Mn2Ga2Se5 in P-3m1, no. 164, two-dimensional (2D) nanosheet, number of layers: 1 by HSE (remark: not the ground state) -> magnetic moment per atom 1.1 μ_B/atom
Hg4ZnSe2Te3 (11-20) surface in R3m, no. 160, slab thickness = 6.6 Å by DFT-LDA (remark: doubtful: it includes the strain energy of another functional's geometry) -> surface energy γ 0.2 J/m2
Ba3Sc2Bi4 (010) surface in C2/m, no. 12, slab thickness = 7.4 Å by r²SCAN -> ionization potential (IP) 3.5 eV
Mn in Pm-3n by GGA-PBEsol -> mean atomic volume 10 A^3/atom [experimental value: Mn (I-43m): volume = 12.21 Å³/atom (298 K, diffraction)]